Calculations on ordered PdSe$_{0.75}$S$_{1.25}$ in R3, No. 146 ((0001) biaxial strain, ε = -0.8%) with DFT-r2SCAN yield a computed band gap of 0.00 eV.
Calculations on 1T-TaSe$_{2}$ in P-3m1, No. 164 ((0001) biaxial strain, ε = +2%) with rev-vdW-DF2 yield a density of states within about 0.2 eV of the Fermi level of 0.577 states/eV per atom, a mean Fermi velocity of 4.761 10⁵ m/s, an energy relative to the unstrained cell of 8.122 meV/atom and a mean in-plane stress, positive in tension of 2.893 GPa.
With PBE0@PBE, we obtain for GaAl3O6 in R-3 (-1.5% uniaxial strain along [0001]) a computed smallest direct gap of 7.544 eV. In experiments on GaAl3O6 (alloy, R-3c), the band gap is 7.88 eV (film, XPS energy-loss onset).
With DFT-PBEsol, we obtain for Y$_{2}$In$_{3}$BN$_{6}$ in Cm, No. 8 a computed smallest direct gap of 0.449 eV.
Calculations on Ba$_{2}$ZrSnO$_{6}$ in P4/mmm, No. 123 ((100) biaxial strain, ε = +3%) with rigid-ion Morse (force field) yield an energy relative to the unstrained cell of 26.11 meV/atom and a mean in-plane stress, positive in tension of 9.003 GPa.
With DFT-PBEsol, we obtain for BaCdAsF in P4/nmm, No. 129 a volume of 22.6 Å³/atom.
With DFT (LDA), we obtain for SnGeO4 in Pmn21 (+1% uniaxial strain along [100]) an electron effective mass of 0.20 m_e.
With DFT-PBE, we obtain for ordered Ge$_{0.7}$Si$_{0.3}$ in R3m, No. 160 (uniaxially strained by +3% along [0001]) a volume of 23.3 Å³/atom.
With MACE-MPA-0 (machine-learned potential), we obtain for AuCuCd₄Sn₄ in C2, no. 5 (remark: without LO-TO splitting) a highest zone-center phonon of 148 cm-1.
Calculations on ordered NiSi$_{0.75}$Ge$_{0.25}$ in Pm, No. 6 ((010) biaxial strain, ε = -1.5%) with DFT-PBE yield a density of states within about 0.2 eV of the Fermi level of 0.273 states/eV per atom, an energy relative to the unstrained cell of 2.637 meV/atom and a mean in-plane stress, positive in tension of -2.073 GPa.
With DFT-r2SCAN, we obtain for HfGeO$_{4}$ in Pc, No. 7 (remark: doubtful) a hole mass (harmonic mean over directions) of 3.323 m_e.
With MACE-MPA-0 (machine-learned potential), we obtain for ordered Si$_{0.5}$Ge$_{0.5}$ in Pmma, No. 51 ((100) biaxial strain, ε = -1.2%) (remark: without LO-TO splitting) a highest zone-center phonon of 424 cm-1. In the lab, Si0.5Ge0.5 (diamond-type random alloy, Fd-3m) shows a highest zone-centre phonon of 490 cm⁻¹ (film, 300 K, Raman scattering).
Calculations on Zn$_{2}$NCl in P3m1, No. 156 ((0001) biaxial strain, ε = +1%) with PBE+D3(BJ) yield a lowest optical phonon at the zone centre (negative if imaginary) of 71.36 cm⁻¹.
With PBE+D3(BJ), we obtain for ZnCl$_{2}$ in R-3m, No. 166 (P = 1.5 GPa) a lattice constant a of 3.522 Å, a lattice constant c of 16.86 Å, a density of 3.748 g/cm³, a mean distance to the nearest neighbour of 2.454 Å, a shortest distance from Zn to its first shell of neighbours of 2.454 Å and a longest distance from Zn to its first shell of neighbours of 2.454 Å. When ZnCl2 (phase not stated) at ambient pressure is measured, the density is 2.91 g/cm³.
With DFT-PBEsol, we obtain for Co$_{2}$AgPd in P2/m, No. 10 (ε = +1% along [001], all other strain components zero) a mean distance to the nearest neighbour of 2.648 Å, a shortest distance from Ag to its first shell of neighbours of 2.648 Å and a longest distance from Ag to its first shell of neighbours of 2.678 Å.
With SevenNet-l3i5+D3(BJ) (machine-learned potential), we obtain for tetragonal HfO$_{2}$ a shear modulus (Hill average) of 67.23 GPa, a Young's modulus (Hill average) of 179.8 GPa, an elastic constant C11 of 365.6 GPa, an elastic constant C12 of 229.7 GPa, an elastic constant C13 of 60.90 GPa and an elastic constant C33 of 289.2 GPa. Experiment gives HfO2 (P21/c) a shear modulus of 109.2 GPa (powder, sonic resonance at room temperature). Experiment gives HfO2 (phase not stated) a Young's modulus of 220 GPa.